When Mg1 Sb2 Zr1 (space group R$\bar{3}$m) is calculated with PBE, the volume is 26.3 Å³ per atom. When Co1 Fe2 Ni3 (space group C2) is calculated with PBE, the volume is 11.2 Å³ per atom. We ran PBE on Co2NiSi6 (space group P-3m1) and found that its volume is 12.9 Å³ per atom. When Li5 Mg1 (space group P$\bar{6}$m2) is calculated with MEAM (force field), the volume is 21.4 Å³ per atom. We ran PBE+D3(BJ) on fcc Al and found that its volume is 15.8 Å³ per atom. In experiments on it, the volume is 16.60 Å³/atom (diffraction). We ran SevenNet-0 (machine-learned potential) on Si6 Ta2 W1 (space group C222) and found that its volume is 14.3 Å³ per atom. When S4 Sn1 Zr1 (space group C2/m) is calculated with r2SCAN+rVV10, the volume is 23.2 Å³ per atom. We ran PET-OMat-S (machine-learned potential) on C1 Co2 (space group Pnnm) and found that its volume is 9.1 Å³ per atom. Experiment gives it a volume of 9.38 Å³/atom (diffraction).